Simulation summary

monoclinic Ru₂NiCu₂Al₅ (Cm)
functional: optB86b-vdW
remark: doubtful: it includes the strain energy of another functional's geometry
ΔH_f: -0.3 eV atom⁻¹

trigonal Sn₆Ge₅Pb (P3m1)
functional: DFT (r2SCAN)
ΔH_f: 0.1 eV atom⁻¹

tetragonal Cu₂CdO₄ (I4₁/a), -1.5% biaxial strain in the (001) plane
functional: mTASK
theoretical energy gap: 0.8 eV

orthorhombic Cs₂PtBi₂ (Cmcm)
functional: DFT (r2SCAN)
bulk modulus B: 14 GPa

hexagonal Ta₂Nb₂MoP₅ (P6̄m2), P-6m2 order with 13% unlike pairs
functional: DFT (r2SCAN)
electronic DOS in a window of about ±0.4 eV centered on the Fermi energy: 0.286 states/eV per atom

HfSn4S8Se2 (C2/m), +3% biaxial strain in the (001) plane, other dimensions held
functional: r2SCAN+D3(BJ)
average nearest-neighbor distance: 2.603 Å
distance from selenium to the closest atom in its first coordination shell: 2.692 Å
longest center-to-vertex distance in the Se coordination polyhedron: 2.725 Å

orthorhombic Ca₃Mg (Cmcm)
functional: r2SCAN+rVV10
electronic DOS in a window of about ±0.2 eV centered on the Fermi energy: 1.072 states/eV per atom

Gd2S3-type Sc2O3 (Pnma)
functional: rigid-ion Morse (force field)
volume: 11 A^3/atom
lab value: Sc2O3 (Ia-3): volume = 11.96 Å³/atom (diffraction)